Q: What does PBE+U give for Gd₃Pd₂₀As₆ (Fm-3m)?
A: The formation enthalpy is -0.60 eV/atom.

Task: estimate the MACE-MPA-0 (machine-learned potential) result for Ba2TiRuO6 (Amm2).
Answer: formation enthalpy -2.55 eV/atom

Task: estimate the PET-OMat-S (machine-learned potential) result for ordered GeSe₀.₅Te₀.₅ (Cm) (Cm site ordering, fraction of unlike pairs = 39%).
Answer: formation enthalpy -0.15 eV/atom

Q: What does PBE+D3 give for rutile germania (relaxed from the rutile structure) (remark: doubtful: it includes the strain energy of another functional's geometry)?
A: The formation enthalpy is -1.70 eV/atom.
When it is measured, the formation enthalpy is -580.1 kJ/mol (298.15 K).

Task: estimate the MACE-MPA-0 (machine-learned potential) result for HgSn2ZnO4 (P4/nmm) (remark: doubtful: it includes the strain energy of another functional's geometry).
Answer: formation enthalpy -1.05 eV/atom

Q: What does PBE give for LaFeO₃ (lanthanum orthoferrite) (Pm-3m) (remark: doubtful: it includes the strain energy of another functional's geometry)?
A: The formation enthalpy is -2.52 eV/atom.
In the lab, LaFeO3 (Pnma) shows a formation enthalpy of -1351 kJ/mol, or -2.801 eV/atom (compiled experimental thermochemistry).

Task: estimate the PBEsol+D3(BJ) result for CdInGaTe₄ (P222).
Answer: formation enthalpy -0.22 eV/atom

Q: What does PET-OMat-S (machine-learned potential) give for HgSnSTe (Amm2) (remark: doubtful: it includes the strain energy of another functional's geometry)?
A: The formation enthalpy is -0.13 eV/atom.

Task: estimate the SevenNet-0 (machine-learned potential) result for WHfSi₂ (Pmc2₁).
Answer: formation enthalpy -0.50 eV/atom

Task: estimate the r²SCAN result for HfZr3Si4 (Pm) (remark: doubtful: it includes the strain energy of another functional's geometry).
Answer: formation enthalpy -0.95 eV/atom

Task: estimate the PBE+U result for Na₃PdNiO₄ (Cmcm).
Answer: formation enthalpy -1.33 eV/atom

Q: What does PBE give for CaHgFe₄O₈ (R3m)?
A: The formation enthalpy is -1.29 eV/atom.

Task: estimate the PBE result for AuBi₃ (Pm-3m).
Answer: formation enthalpy 0.22 eV/atom

Q: What does PET-OMat-S (machine-learned potential) give for FeSb₂ (iron diantimonide) (Pa-3)?
A: The formation enthalpy is 0.16 eV/atom.
When FeSb2 (Pnnm) is measured, the formation enthalpy is -15.1 kJ/mol (298 K).

Task: estimate the r²SCAN result for TlGaTe₂ (thallium gallium telluride) (I4/mcm).
Answer: formation enthalpy -0.46 eV/atom

Task: estimate the PET-OMAD-S (machine-learned potential) result for VMoN₂ (P-6m2).
Answer: formation enthalpy -0.96 eV/atom

Q: What does PBEsol give for PbSi₆C₅Ge₂ (R3m)?
A: The formation enthalpy is 0.37 eV/atom.

Task: estimate the PBE+U result for Sr6Ru2MnO12 (C2/m).
Answer: formation enthalpy -2.59 eV/atom

Q: What does PBEsol give for Co₅Pt₃Ni₂ (P4/mmm)?
A: The formation enthalpy is 0.00 eV/atom.

Task: estimate the LDA result for WS₂ (tungsten disulphide) (Pa-3).
Answer: formation enthalpy -0.38 eV/atom
In the lab, WS2 (P63/mmc) shows a formation enthalpy of -62 kcal/mol, or -0.896 eV/atom (298 K).

Task: estimate the PET-OMAD-S (machine-learned potential) result for In₂AlP₂Sb (P3m1).
Answer: formation enthalpy -0.19 eV/atom

Q: What does PBEsol give for Li₂PbO₃ (lithium metaplumbate) (Cmc2₁)?
A: The formation enthalpy is -1.46 eV/atom.

Q: What does SevenNet-0 (machine-learned potential) give for Pb₂SbNbO₆ (Amm2)?
A: The formation enthalpy is -1.68 eV/atom.

Task: estimate the r²SCAN result for TaTiN₂ (Imm2).
Answer: formation enthalpy -1.44 eV/atom

Q: What does PBEsol give for SrCaZr₂O₆ (Imm2)?
A: The formation enthalpy is -3.38 eV/atom.

Q: What does LDA give for ordered Sn₀.₂₅Ge₀.₇₅Te (R3m) (remark: doubtful: it includes the strain energy of another functional's geometry)?
A: The formation enthalpy is -0.11 eV/atom.

Task: estimate the LDA result for MoWS₂Se₂ (P3m1).
Answer: formation enthalpy -0.86 eV/atom

Q: What does rSCAN give for SrSnO3 (P63/mmc) (remark: doubtful: it includes the strain energy of another functional's geometry)?
A: The formation enthalpy is -2.20 eV/atom.

Q: What does rev-vdW-DF2 give for TaMoSe₃Te (P3m1)?
A: The formation enthalpy is -0.58 eV/atom.

Task: estimate the r²SCAN result for CsPbI2Br (Pmmm) (started as P21/m) (remark: doubtful: it includes the strain energy of another functional's geometry).
Answer: formation enthalpy -1.37 eV/atom

Task: estimate the PBEsol result for Zr2Ti3N5 (C2/m).
Answer: formation enthalpy -1.91 eV/atom

Q: What does PBEsol give for Mn₃NiF₈ (P2/m)?
A: The formation enthalpy is -2.12 eV/atom.